How well do first-principles methods describe C10H12Br10S8 (P-1)?

Volume
- calculated, r²SCAN+rVV10: 17.93 Å³/atom
- calculated, r²SCAN+D4: 18.38 Å³/atom
- lab: 18.07 Å³/atom (150 K, diffraction)